DFT results

We ran PBE0@PBE on Na2Si2O5 (space group P4/mmm) and found that its calculated band gap is 3.7 eV. When Al5P3As2 (space group R3m) is calculated with DFT (r2SCAN) (remark: doubtful: it includes the strain energy of another functional's geometry), the energy of formation is -0.7 eV/atom. We ran DFT (PBEsol) on ordered Ta₀.₅Nb₀.₅N (space group Imm2) and found that its bulk modulus is 351 GPa. When GaAlAsSb (space group R3m) is calculated with PET-MAD-S 1.6+D3(BJ) (machine-learned potential), the lowest optical phonon at the zone centre (negative if imaginary) is 58.40 cm⁻¹. When Zn₃Hg₃SeTe₅ (space group P3m1) is calculated with PET-OMAD-S (machine-learned potential), the volume is 30 Å³/atom. We ran DFT (r2SCAN) on Nb₃Zr₃CN₅ (space group Cm) (cell parameters taken from Ta₃Nb₃CN₅) and found that its density of states within about 0.4 eV of the Fermi level is 0.333 states/eV per atom. We ran PET-MAD-S 1.6 (machine-learned potential) on Hf4CN3 (space group Cmmm) (-1% biaxial strain in the (001) plane) and found that its energy relative to the unstrained cell is 3.453 meV/atom and its mean in-plane stress, positive in tension is -4.728 GPa. When BiNbTe2 (space group P-3m1) is calculated with DFT (PBE), the volume is 28 Å³/atom. We ran SevenNet-0 (machine-learned potential) on Co3Pt4Sn4 (space group P3m1) and found that its lowest optical phonon at the zone centre (negative if imaginary) is 19.76 cm⁻¹. We ran DFT (PBEsol) on RuGe₂ (space group Fm-3m) (remark: without LO-TO splitting) and found that its top optical phonon is 167 cm-1. When CrMoSi₂ (space group P2₁) (-1.6% biaxial strain parallel to (100)) is calculated with DFT (PBEsol), the density of states within about 0.2 eV of the Fermi level is 0.866 states/eV per atom, the energy relative to the unstrained cell is 9.667 meV/atom and the mean in-plane stress, positive in tension is -7.474 GPa. When InBr3 (space group R-3) is calculated with rev-vdW-DF2, the volume is 31 Å³/atom. Measurements on InBr3 (C2/m) find a volume of 30.33 Å³/atom (diffraction). We ran DFT (PBEsol) on Ta₂ScYO₈ (space group P2) ([010] axis strained uniaxially by +0.8%) and found that its longest distance from Y to its first shell of neighbours is 2.326 Å and its mean transverse strain is -0.173 %. We ran SCAN on TaWS2Se2 (space group P3m1) and found that its density of states within about 0.2 eV of the Fermi level is 0.411 states/eV per atom. When Hf3As4 (space group I-43d) is calculated with DFT (PBE), the calculated band gap is 0.0 eV. We ran DFT (PBE) on ordered In₀.₅Ga₀.₅N (space group P3m1) (remark: without LO-TO splitting) and found that its top optical phonon is 619 cm-1.